tetragonal Be12Ti (I4/mmm, #139) was studied in PBEsol, where its formation enthalpy equals -0.15 eV/atom.

Within r2SCAN, rhombohedral In5AsSb4 (R-3m, #166) is found to have a lattice parameter a of 4.222 Å, a lattice constant c of 52.79 Å, a volumetric mass density of 6.946 g/cm³, an average nearest-neighbor distance of 2.977 Å, a shortest bond length from Sb to its first coordination sphere of 3.005 Å and a maximum distance from Sb to its first-shell neighbors of 3.075 Å.

C14 TaCo2 (P63/mmc) (+3% uniaxial strain along [11-20]) was studied in r2SCAN, where its D(E) averaged from about 0.4 eV below to about 0.4 eV above E_F equals 1.364 states/eV per atom, its energy difference ΔE with respect to the unstrained lattice equals 11.79 meV atom⁻¹ and its tension-positive uniaxial stress equals 10.07 GPa.

NpSi3 (P4/mmm) was studied in LDA, where its mean atomic volume equals 15.2 Å^3/atom.

tetragonal YTaN2O (P4mm, #99) was studied in SevenNet-l3i5+D3(BJ) (machine-learned potential), where its elastic stiffness c11 equals 169.6 GPa, its elastic stiffness c12 equals 85.98 GPa, its elastic stiffness c13 equals 70.84 GPa, its elastic stiffness c33 equals 80.73 GPa and its elastic stiffness c44 equals -94.08 GPa.

NaLaZr2O6 (R3) was studied in PBEsol, where its elastic stiffness c33 equals 179.1 GPa, its Hill-averaged Poisson ratio equals 0.289, its speed of sound (longitudinal, polycrystalline) equals 6.479 km/s, its transverse elastic wave velocity in the polycrystal equals 3.530 km/s and its Debye temperature derived from elastic moduli equals 492.9 K.

Hf2LiNi3Al2 (P3m1) was studied in PBEsol, where its formation enthalpy equals -0.47 eV/atom.

Within rev-vdW-DF2, PbSrPBr (R3m) (+1% uniaxial strain along [1-100]) is found to have a direction-averaged hole mass m_h (harmonic mean) of 0.761 m0, an energy difference ΔE with respect to the unstrained lattice of 0.416 meV atom⁻¹ and a tension-positive uniaxial stress of 0.466 GPa.

rhombohedral NaBiTi2O6 (BNT) (R3, #146) (under biaxial strain of +2.4% in the (0001) plane) was studied in PBEsol, where its mean atomic volume equals 12.0 Å^3/atom.

Within r2SCAN, monoclinic Sr3MoO6 (P21/c, #14) (under biaxial strain of -2% in the (100) plane) (remark: doubtful) is found to have a direction-averaged hole mass m_h (harmonic mean) of 3.607 m0.

ScCu4P2 (P42/mnm) was studied in MGGAC, where its D(E) averaged from about 0.4 eV below to about 0.4 eV above E_F equals 0.261 states/eV per atom.

tetragonal MgSnBi2 (P4/mmm, #123) was studied in LDA, where its formation enthalpy equals -0.03 eV/atom.

Within optB88-vdW, orthorhombic VGe2 (vanadium digermanide) (Pnma, #62) (remark: doubtful: it includes the strain energy of another functional's geometry) is found to have a formation enthalpy of 0.02 eV/atom.

trigonal In2Al4N3As3 (P3m1, #156) (under +3% shear between [0001] and [1-100]) was studied in PBEsol, where its D(E) averaged from about 0.4 eV below to about 0.4 eV above E_F equals 0.120 states/eV per atom, its energy difference ΔE with respect to the unstrained lattice equals 1.282 meV atom⁻¹ and its stress in shear equals 0.843 GPa.

Within PBEsol, orthorhombic SrLaNaSTe2 (Cmcm, #63) is found to have a formation enthalpy of -1.51 eV/atom.

Within PET-OMat-S (machine-learned potential), trigonal Co3In2 (P-3m1, #164) is found to have a formation enthalpy of 0.20 eV/atom.

Within MACE-MPA-0 (machine-learned potential), rhombohedral Nb2Ni3Co (R-3m, #166) is found to have a shear modulus (VRH average) of 86.91 GPa, a Hill Young's modulus E_H of 230.3 GPa, an elastic stiffness c11 of 325.8 GPa, an elastic stiffness c12 of 160.1 GPa, an elastic stiffness c13 of 156.7 GPa and an elastic stiffness c33 of 384.0 GPa.

orthorhombic Co4PdFe (Pmm2, #25) was studied in PBEsol, where its volumetric mass density equals 9.702 g/cm³, its average nearest-neighbor distance equals 2.424 Å, its lattice parameter a equals 2.552 Å, its lattice constant b equals 3.470 Å, its lattice constant c equals 7.693 Å and its ⟨d⟩ from the Pd site to its 12 NNs equals 2.595 Å.

Within PBEsol, rhombohedral Al3NO7 (R3m, #160) is found to have an elastic stiffness c33 of 229.4 GPa, an elastic stiffness c44 of 61.30 GPa, a Hill-averaged Poisson ratio of 0.289, a speed of sound (longitudinal, polycrystalline) of 8.394 km/s, a transverse elastic wave velocity in the polycrystal of 4.570 km/s and a Debye temperature derived from elastic moduli of 696.9 K.

Within r2SCAN, TlYbBr3 (Pm-3m) (remark: doubtful) is found to have a direction-averaged hole mass m_h (harmonic mean) of 1.448 m0.

Al4As3N (Pm-3m) was studied in LAK, where its D(E) averaged from about 0.2 eV below to about 0.2 eV above E_F equals 0.283 states/eV per atom.

Within HSE06, hexagonal Y3RuPb3Ge2 (P-62m, #189) is found to have a mean atomic volume of 23.6 Å^3/atom.

Within r2SCAN, cubic Nb6FeRh (Pm-3, #200) is found to have a bulk modulus B_0 of 212 GPa.

monoclinic In2Ga2STe5 (Cm, #8) (under biaxial strain of +4.5% in the (100) plane) was studied in HSE06, where its computed bandgap equals 0.71 eV.

Within MACE-MPA-0 (machine-learned potential), Pt2RuAl4 (R3m) is found to have a bulk modulus B_0 of 146 GPa.

orthorhombic Pt5Cu3 (Cmmm, #65) was studied in PBEsol, where its Debye temperature derived from elastic moduli equals 289.9 K.

Mn2Co4SiGe (P4/mmm) was studied in WC, where its D(E) averaged from about 0.2 eV below to about 0.2 eV above E_F equals 0.314 states/eV per atom, its spin polarization near E_F equals 99.11 % and its highest spin moment of any atom equals 2.991 Bohr magnetons.

Within HSE03, Ti2AlC MAX phase (P63/mmc) (+1.5% biaxial strain in the (10-10) plane) is found to have a D(E) averaged from about 0.2 eV below to about 0.2 eV above E_F of 0.262 states/eV per atom, an energy difference ΔE with respect to the unstrained lattice of 6.832 meV atom⁻¹ and an average in-plane stress (tensile positive) of 5.053 GPa.

Within PBEsol, K9NTe3 (Pm-3m) is found to have a shear modulus (VRH average) of 7.89 GPa, a Hill Young's modulus E_H of 20.37 GPa, an elastic stiffness c11 of 27.19 GPa, an elastic stiffness c12 of 10.76 GPa and an elastic stiffness c44 of 7.68 GPa.

Within optPBE-vdW, trigonal CaEu2Al6Ge6 (P-31m, #162) (under biaxial strain of -4.5% in the (0001) plane) is found to have a D(E) averaged from about 0.4 eV below to about 0.4 eV above E_F of 0.869 states/eV per atom, a spin polarization near E_F of 87.77 % and a highest spin moment of any atom of 6.545 Bohr magnetons.

rhombohedral MgTe (magnesium telluride) (R3m, #160) was studied in PBE0-1/3, where its mean atomic volume equals 33.5 Å^3/atom. Measurements on MgTe (P63mc) find a volume of 32.42 Å³/atom (diffraction).

Within r2SCAN, orthorhombic K2PdSe2 (Immm, #71) is found to have a formation enthalpy of -1.06 eV/atom.